Calculated properties

Formula, Space group, experiment, Functional, Atomic volume [A^3/atom]
cubic Mg3P2, No. 224, volume = 20.75 Å³/atom (diffraction), SevenNet-0 (machine-learned potential), 22.1
rhombohedral InGaS3, No. 161, -, r2SCAN, 20.2
Zn2Sn2As3P, C2, -, MACE-MPA-0+D3(BJ) (machine-learned potential), 24.5
trigonal S, No. 152, S (Fddd): volume = 25.32 Å³/atom (diffraction), LDA, 20.8
orthorhombic SiC3, No. 44, -, Tersoff (force field), 8.4
rhombohedral Ge4TeS3, No. 160, -, PBEsol, 22.7
rhombohedral In2NSb, No. 160, -, PBEsol, 23.4
cubic CaPb3, No. 221, volume = 29.25 Å³/atom (diffraction), r2SCAN, 29.8
β-SiC, -, volume = 10.35 Å³/atom (diffraction), PBEsol, 10.3
tetragonal Y2AsBr3, No. 123, -, WC, 29.6
A15 Mo3Al, Pm-3n, -, PBEsol, 14.9
CaCoSi2O6 pyroxene, -, volume = 11.09 Å³/atom (diffraction), PBEsol, 10.9